Calculated properties

crystal, space group, system, theory, remark, result, experiment
Y₃Sc₂InN₆, C2, "calcium at the yttrium position (site 1 of 3), 1 out of 9", BEEF-vdW, -, energy of substitution 2.44 eV, -
LaY₄In₅, P4/mmm, "scandium at the yttrium position (site 1 of 2), 1 out of 16", r2SCAN, -, energy of substitution 0.25 eV, -
BaRhPd₂Ga₄ (112̄0), R3̄m, 10.6 Å thick, r2SCAN, -, computed VBM–CBM gap 0.00 eV, -
BaAg₂In₂ (100), P4/nmm, 7.2 Å thick, WC, -, DOS within ~0.2 eV of E_F 0.667 states/eV per atom, -
Sc₃Zr, -, "(0001) slab, ~8 Å thick, outermost Sc replaced by Hf", LDA+SOC, -, DOS within ~0.2 eV of E_F 2.006 states/eV per atom, -
NbVAu₁₀, C2/m, -, MACE-MPA-0 (machine-learned potential), not the ground state, formation energy from the elements 0.03 eV per atom, -
Al₄N₃P (112̄0), P3m1, 8.2 Å thick, PBEsol, -, specific surface energy 1.02 J/m^2, -
Zr₄S₂Se₅Te, P3m1, "chlorine at the tellurium position, 1 out of 4", r2SCAN+D3(BJ), -, lattice parameter a 3.763 angstrom; unit-cell parameter c 24.69 angstrom; average nearest-neighbor distance at the 3-coordinate dopant site 2.670 angstrom; volumetric strain based on volume per atom -0.812 %, -
ordered ZnS₀.₈Se₀.₂, I4̄, -, Stillinger-Weber (force field), -, G_Hill 28.44 GPa; Young's modulus E in the Hill approximation 76.14 GPa; C11 114.6 GPa; C12 61.84 GPa; C13 61.93 GPa; C33 107.5 GPa, -
Nb₄CoNi₅Al₂, Amm2, -, r2SCAN+rVV10, doubtful: the cell and its end members may not have kept one structure, "energy of mixing ΔE_mix (reference states: Nb₂Co₃Al and Nb₂Ni₃Al, both in space group P63/mmc) -4.848 meV per atom", -
Ta3IrRu3Al, I4mm, -, r2SCAN, -, average volume per atom 15.3 Å³/atom, -
CeCoC₂ (010), Cc, 13.0 Å thick, r2SCAN, -, mean nearest-neighbour distance 1.813 angstrom; height difference between the highest and lowest nuclei in the film 11.69 angstrom; shortest interatomic contact 1.351 angstrom, -
Ni2PtF8, C2/m, -, LDA+U, not the ground state, largest atomic spin magnetic moment 1.779 Bohr magnetons, -
LaSi, P2₁/m, -, PET-MAD-S 1.6 (machine-learned potential), -, average volume per atom 25.5 Å³/atom, LaSi (Pnma): volume = 25.16 Å³/atom (diffraction)
VCo3Ni4, I4/mmm, "(100) surface, 5.2 Å film", r2SCAN, "doubtful: the cells may be in different spin or electronic states, so their differences needn't come from the stated change", DOS within ~0.2 eV of E_F 1.017 states/eV per atom; spin polarization near the Fermi level -32.80 %, -
Ca3PtGa3Sn2, P-62m, "(10-10) surface, 18.7 Å film", PBEsol, -, specific surface energy 0.85 J/m^2, -
MnGe (101̄0), P6/mmm, 7.2 Å thick, PBEsol, -, specific surface energy 1.64 J/m^2, -
Nb₁₄MoRh, P4/mmm, "zirconium at the niobium position (site 1 of 5), 1 out of 28", PET-OMAD-S (machine-learned potential), -, energy of substitution 0.37 eV, -
ordered Hg₀.₅Zn₀.₅Te (110), I4̄2d, 13.4 Å thick, r2SCAN, -, CBM depth below vacuum 4.04 eV, -
BaZn₂Sb₂ (100), P4/nmm, 10.1 Å thick, r2SCAN, -, specific surface energy 0.42 J/m^2, -
WCoNi₂, I4/mmm, "aluminum at the nickel position, 1 out of 18", PBEsol, -, energy of substitution -0.19 eV, -
Y₂MnSnO₆, R3, "neutral oxygen vacancy (site 2 of 2), 40-atom supercell", PBEsol, -, net magnetic moment of the simulation cell (spin only) 20 Bohr magnetons; largest atomic spin magnetic moment 4.156 Bohr magnetons, -
Ta₇NbPb, Imm2, -, r2SCAN+rVV10, "doubtful: the cells may differ in a second way, such as a distortion that only some of them made, so their differences needn't come from the stated change", "DOS within ~0.4 eV of E_F 0.811 states/eV per atom; energy of mixing ΔE_mix (reference states: Nb₈Pb and Ta₈Pb, both in space group I4/mmm) -2.268 meV per atom", -
Co₂Ag₂Cu, C2/m, -, optPBE-vdW, doubtful: it includes the strain energy of another functional's geometry, formation energy from the elements 0.33 eV per atom, -
Ta₂MoN₃ (101̄0), P6̄2m, 13.4 Å thick, r2SCAN, -, mean nearest-neighbour distance 2.031 angstrom; height difference between the highest and lowest nuclei in the film 12.39 angstrom; shortest interatomic contact 1.957 angstrom, -
stannite Cu₂HgGeS₄, I4̄2m, "nickel at the mercury position, 1 out of 4", HSE06, doubtful: it includes the strain energy of another functional's geometry, energy of substitution -0.17 eV, -
MgPbS₂, C2/m, -, HSE06, -, computed VBM–CBM gap 1.77 eV, -
Na₂MgZrSe₄, P2/m, "neutral selenium vacancy (next to 1 Mg, 3 Na and 2 Zr), 32-atom supercell", HSE06, -, computed max. energy gap near E_F 1.513 eV; computed HOMO-LUMO gap 0.640 eV, -
Ruddlesden-Popper Sr₂TiO₄ (100), -, 7.7 Å thick, r2SCAN, -, CBM depth below vacuum 1.40 eV, -
Pd₂AuZn (110), Fm3̄m, 8.8 Å thick, HSE06, doubtful: it includes the strain energy of another functional's geometry, specific surface energy 1.13 J/m^2, -
Pt₄Zn₃Al, Fmmm, -, SevenNet-0 (machine-learned potential), -, average volume per atom 14.8 Å³/atom, -
YSc4InN6, Pm, "C substituting for N (next to 1 In, 3 Sc and 2 Y), 1 in 12", r2SCAN, "doubtful: the moment doesn't fit the electron count, so bands are partly filled on this k-mesh", computed max. energy gap near E_F 0.485 eV; computed HOMO-LUMO gap 0.000 eV, -